Computed values

Within DFT (r2SCAN), CdCN2 (I-4m2) is found to have a static dielectric constant of 7.3.
HfW2N2 (No. 71) was studied in MS-B86bl, where its volume equals 11.9 Å³/atom.
ordered Cs0.5Rb0.5AgSe (No. 99) was studied in DD-RSH-CAM, where its calculated band gap equals 2.05 eV.
Cu3Sn (No. 221) was studied in hybrid DFT (HSE06), where its volume equals 14.5 Å³/atom. In the lab, Cu3Sn (Cmcm) shows a volume of 14.29 Å³/atom (293 K, diffraction).
Within hybrid DFT (HSE06), Zr2In2N (No. 166) is found to have a density of states within about 0.2 eV of the Fermi level of 0.368 states/eV per atom.
Within DFT-PBEsol, K2GeCl6 (No. 87) ([100], [001] shear strain component = +4.5%) is found to have a static dielectric constant of 7.5.
Within MS1, CoCu4Sn (F-43m) (remark: not the ground state; doubtful: the cell isn't fully relaxed) is found to have a formation energy of 0.18 eV/atom.
Zn2BC2 (I4/mmm) was studied in PET-OMat-S (machine-learned potential), where its shear modulus (Hill average) equals 34.38 GPa, its Young's modulus (Hill average) equals 94.70 GPa, its elastic constant C11 equals 168.8 GPa, its elastic constant C12 equals 116.2 GPa, its elastic constant C13 equals 65.81 GPa and its elastic constant C33 equals 348.2 GPa.
SrZrO3 (SZO) (No. 161) was studied in DFT (LDA), where its formation energy equals -3.68 eV/atom. In experiments on SrZrO3 (Pnma), the formation enthalpy is -1778.2 kJ/mol (298 K).
Ti3Al (I4/mmm) was studied in DFT-PBEsol, where its resistivity at 300 K equals 48.0 μΩ cm. In the lab, Ti3Al (P63/mmc) shows a resistivity of 118 μΩ cm (295 K).
TiRh3 (Pm-3m) was studied in DFT (r2SCAN), where its density of states within about 0.2 eV of the Fermi level equals 0.867 states/eV per atom and its mean Fermi velocity equals 4.248 10⁵ m/s.
Within DFT (r2SCAN), CaCdMgSi2 (No. 119) is found to have a density of 3.645 g/cm³, a mean distance to the nearest neighbour of 2.688 Å, a lattice constant a of 4.373 Å, a lattice constant c of 11.10 Å and a mean distance from the Cd site to its 8 nearest neighbours of 2.900 Å.
Within hybrid DFT (HSE06), MgLaMn2Al (F222) (remark: doubtful: this method may have relaxed the cell to another structure than the given one) is found to have a magnetic moment of 1.77 μB/atom.
Within hybrid DFT (HSE06), NiCr2SnO6 (No. 146) is found to have a calculated band gap of 4.25 eV.
ordered Sc0.2Al0.8N (No. 119) was studied in DFT (r2SCAN), where its volume equals 11.2 Å³/atom.
Within r2SCAN+D3(BJ), ordered HfI0.5Cl0.5Br2 (No. 6) is found to have a formation energy of -1.68 eV/atom.
Ba2SrPbTe3S (No. 6) was studied in PET-MAD-S 1.6 (machine-learned potential), where its bulk modulus equals 33 GPa.
Within rVV10, Ca2Rh3Cd (No. 166) (fixed Ca2Rh3Zn cell) is found to have a calculated band gap of 0.00 eV.
Ca2Ga2S5 (No. 164) was studied in PET-OMAD-S+D3(BJ) (machine-learned potential), where its shear modulus (Hill average) equals 24.09 GPa, its Young's modulus (Hill average) equals 62.12 GPa, its elastic constant C11 equals 91.20 GPa, its elastic constant C12 equals 37.82 GPa, its elastic constant C13 equals 28.86 GPa and its elastic constant C33 equals 73.41 GPa.
Within DFT-PBEsol, AuSnAs (No. 156) is found to have a lowest optical phonon at the zone centre (negative if imaginary) of 96.78 cm⁻¹.
Pb2SbAsO4I2 (No. 38) was studied in GW (G₀W₀@HSE06), where its calculated band gap equals 3.01 eV.
KRbLaYTe4 (No. 10) was studied in MACE-MPA-0 (machine-learned potential), where its elastic Debye temperature equals 167.7 K.
Within DFT-PBEsol, ZrAlGe (P-62m) is found to have a formation energy of -0.53 eV/atom.
Within rMS-RPBEl, Fr2Se2S (No. 36) (remark: doubtful: it relaxed to a cell whose proportions differ from the given one's by over 8%) is found to have an electron effective mass of 0.76 m_e.